Simulation summary

Zr3ReAl3Si2 (P-62m), +3% uniaxial strain along [0001] by PET-OMAD-S (machine-learned potential) -> volume 17.1 Å³ per atom
Ag₂HgGeSe₄ (Pmn2₁), (001) biaxial strain, ε = +1% by DFT-PBEsol -> volume 26.1 Å³ per atom
Sr2CaMgCl8 (Cmmm) by DFT-PBEsol -> volume 28.4 Å³ per atom
TaMo₂BC (Pmc2₁) by MACE-MPA-0 (machine-learned potential) -> volume 11.6 Å³ per atom
wurtzite CdS (P63mc) by MS-B86bl -> volume 26.1 Å³ per atom [measured: volume 25.12 Å³/atom (diffraction)]
Cu₄Zr₂Te₅S (Cm) by PET-OMAD-S (machine-learned potential) -> volume 23.4 Å³ per atom
MgNiC₂O₆ (R-3) by DFT-PBEsol -> volume 9.0 Å³ per atom
TaNbVN₃ (P3m1), (0001) biaxial strain, ε = +0.5% by DFT-PBEsol -> volume 10.0 Å³ per atom
HfTaRu₂O₈ (C2/m) by DFT-PBEsol (remark: doubtful) -> volume 11.3 Å³ per atom
TaTiNb₅Pd (Immm), +2.4% axial strain in the [100] direction by DFT-r2SCAN -> volume 17.4 Å³ per atom
Tl2GeTe (I-42d) by r2SCAN+D3(BJ) -> volume 34.6 Å³ per atom
Ta₃NbO₁₀ (P1), +3% axial strain in the [100] direction by PET-OMat-S+D3(BJ) (machine-learned potential) -> volume 12.3 Å³ per atom
La438 (I4/mmm) by DFT-PBEsol -> volume 13.2 Å³ per atom [measured: volume 13.72 Å³/atom (diffraction)]
Sr₆IrO (P-31m), -0.8% axial strain in the [0001] direction by LDA+SOC -> volume 36.2 Å³ per atom
AlO (Imm2), -3% biaxial strain in the (010) plane by DFT-HSE06 -> volume 14.0 Å³ per atom
Na2HCl (P4/mmm) by DFT-HSE06 -> volume 19.7 Å³ per atom
MgPtNiIn (F-43m) by DFT-r2SCAN -> volume 15.6 Å³ per atom
Ti₅S₄Se₆ (C2/m), C2/m atomic arrangement with 53% mixed pairs by r2SCAN+D3(BJ) -> volume 20.7 Å³ per atom
Sr₄RhAg₃ (R-3m) by DFT (LDA) -> volume 24.6 Å³ per atom
Ga5Al3N4As4 (R3m) by DFT-PBEsol -> volume 16.5 Å³ per atom
1T-tantalum disulfide, -1.5% axial strain in the [11-20] direction by rev-vdW-DF2 -> volume 18.9 Å³ per atom [measured: unstrained TaS2 (Fmm2): volume 35.06 Å³/atom (diffraction)]
SnS (P21/m), +3% biaxial strain in the (010) plane by DFT-HSE06 -> volume 26.0 Å³ per atom [measured: unstrained SnS (Pnma): volume 24.54 Å³/atom (diffraction)]
SeO2 (C2/c) by r2SCAN+D3(BJ) -> volume 14.7 Å³ per atom [measured: SeO2 (P42/mbc): volume 14.75 Å³/atom (286 K, diffraction)]
PtPd2Ge4 (R-3m) by DFT-HSE06 -> volume 17.4 Å³ per atom
Ba₂IrZnO₆ (Fm-3m) by MACE-MPA-0 (machine-learned potential) -> volume 13.9 Å³ per atom
SrInAgSSe₂ (Cmcm) by DFT-r2SCAN -> volume 24.0 Å³ per atom
RuNi₄Si₅ (Cmmm) by DFT-PBEsol -> volume 11.3 Å³ per atom
SrMgLi2Ga2 (P-3m1) by DFT-PBEsol -> volume 22.0 Å³ per atom
FeCo₄Sn (C2/m) by MACE-MPA-0 (machine-learned potential) -> volume 12.6 Å³ per atom
Ta₂Pt₂AlIn (P-4m2) by MS1 -> volume 18.9 Å³ per atom
Mg₂AlO₄ (I4/mmm) by SevenNet-l3i5 (machine-learned potential) -> volume 10.3 Å³ per atom
NbVRu₃Pb₂ (R3m) by DFT-r2SCAN -> volume 17.6 Å³ per atom